compound, space group, method, theoretical Eg (direct) [eV], theoretical band gap with SOC [eV], theoretical minimum direct band gap with spin-orbit coupling [eV], experimental value
Mg₃CdTe₄, P4̄3m, HSE06 hybrid DFT, 2.76, 2.47, 2.47, "Mg3CdTe4 (alloy, F-43m): band gap = 2.8 eV (film)"